Simulation summary

At the PET-OMat-S (machine-learned potential) level, rhombohedral LuMo6S8 in R-3, no. 148 (under biaxial strain of +2.4% in the (0001) plane) shows an atomic volume of 18.5 Å3/atom.
At the PET-OMat-S (machine-learned potential) level, rhombohedral AuGaTe2 in R3m, no. 160 shows a softest optical mode frequency at q = 0 (negative if unstable) of 29.73 cm^-1.
According to r2SCAN, CdIn4As4S in R3m (+0.5% biaxial strain in the (10-10) plane) has a total energy per atom referenced to zero strain of 0.414 meV/atom and a mean in-plane normal stress in the tension-positive convention of 0.495 GPa.
At the PBE level, B2 cobalt aluminide (uniaxial ε_[111] = +4.5%, ε⊥ = 0) shows a softest optical mode frequency at q = 0 (negative if unstable) of 267.3 cm^-1.
According to PBE, monoclinic BaSb2 in P21/m, no. 11 ([010] axis strained uniaxially by -1.5%) has a d_max from Ba to its first coordination shell of 4.583 angstrom and an average strain perpendicular to the loading direction of 0.507 %.
At the SevenNet-0 (machine-learned potential) level, tetragonal Sc2O2Se in I4/mmm, no. 139 shows a bulk modulus of 94 GPa.
At the PBE level, a 2D form of SnPt2Se6 (in-plane εxx = εyy = +2%) shows an EA of 4.41 eV.
At the r2SCAN level, monoclinic GeSi3O8 in C2, no. 5 (under biaxial strain of -1.2% in the (001) plane) shows a hole conductivity effective mass (directional harmonic mean) of 2.429 m0.
According to PBEsol, rhombohedral ScInN2 in R-3m, no. 166 (under biaxial strain of -1.2% in the (0001) plane) has an εzz (z normal to the (0001) plane) of 0.688 %.
According to MEAM (force field), PtCu in P4mm has an atomic volume of 13.5 Å3/atom.
According to PBEsol, GdScTe2 in R-3m (+1.6% uniaxial strain along [1-100]) has an atomic volume of 26.8 Å3/atom.
According to PBEsol, hexagonal ZrTa8AlC6 in P-6m2, no. 187 has an atomic volume of 13.0 Å3/atom.
At the PBEsol level, In3GaP3Sb in Pmm2 (+3.38% shear strain between [001] and [100]) shows a mean nearest-neighbor separation of 2.498 angstrom, a shortest Sb nearest-neighbour distance of 2.735 angstrom and a d_max from Sb to its first coordination shell of 2.761 angstrom.
At the PET-OMat-S (machine-learned potential) level, PtNiGeSi in Pmn21 (remark: without LO-TO splitting) shows a highest phonon wavenumber at q = 0 (without LO–TO splitting) of 349 cm^-1.
According to SCAN, rhombohedral Ni3Pb2S2 in R-3m, no. 166 (under biaxial strain of +3% in the (0001) plane) has a mean in-plane normal stress in the tension-positive convention of 3.127 GPa.
According to LDA, α-tin in Fd-3m, no. 227 has a Vickers hardness (empirical model) of 3.554 GPa, a polycrystalline longitudinal elastic wave velocity vl of 3.637 km/s, a transverse wave speed cT in a polycrystalline solid of 2.013 km/s and a Debye temperature from elastic constants of 206.2 K. In experiments on Sn (Fd-3m), the Debye temperature is 210 K (gray). In experiments on Sn (I41/amd), the Vickers hardness is 0.0696 GPa (polycrystal, load 0.49 N, Vickers microhardness), the longitudinal speed of sound is 3.32 km/s (293 K, isotropic solid) and the transverse speed of sound is 1670 m/s (298 K, rolled).
At the GLLB-SC level, BiAlO3 in R3m (remark: doubtful) shows a hole conductivity effective mass (directional harmonic mean) of 1.119 m0.
According to LDA, rhombohedral Ge5Si9 in R3m, no. 160 (uniaxial ε_[0001] = +1.5%, ε⊥ = 0) has an effective mass of electrons of 0.26 m0.
At the PBE level, Ge3Si in P3m1 shows a theoretical bandgap of 0.17 eV.
According to PBEsol, monoclinic Ge2CO6 in C2, no. 5 (under biaxial strain of -1.6% in the (001) plane) has a d_max from C to its first coordination shell of 1.396 angstrom and an εzz (z normal to the (001) plane) of 1.337 %.
According to PET-OMat-S (machine-learned potential), Pt3Pd3Si2 in Pmmm (remark: without LO-TO splitting) has a highest phonon wavenumber at q = 0 (without LO–TO splitting) of 240 cm^-1.
At the PBE level, cubic Ba2ZrTiO6 in Fm-3m, no. 225 (+4.5% equibiaxial strain in (001), other strain components zero) shows a mean nearest-neighbor separation of 2.249 angstrom, a shortest O nearest-neighbour distance of 1.985 angstrom and a d_max from O to its first coordination shell of 2.195 angstrom.
At the PBEsol level, elpasolite cesium sodium indium chloride (+1.6% equibiaxial strain in (001), other strain components zero) shows an average high-frequency dielectric constant of 2.918, a mean long-wavelength refractive index of 1.708 and a birefringence (ne − no) of -0.002.
At the PBEsol level, LiNbO3-type magnesium titanate in R3c, no. 161 shows a ρ of 3.928 g/cm3, a mean nearest-neighbor separation of 1.888 angstrom, a unit cell dimension a of 5.070 angstrom, a unit-cell edge length c of 13.69 angstrom and a mean bond length between the Ti site and its 6 nearest neighbours of 1.988 angstrom. Experiment gives MgTiO3 (R3c) a = 5.077, c = 13.716 Å (LiNbO3-type, quenched from 21 GPa and 1600 °C, measured at ambient pressure, powder X-ray diffraction). Experiment gives MgTiO3 (hexagonal, R-3) a density of 3.85 g/cm³ (298 K).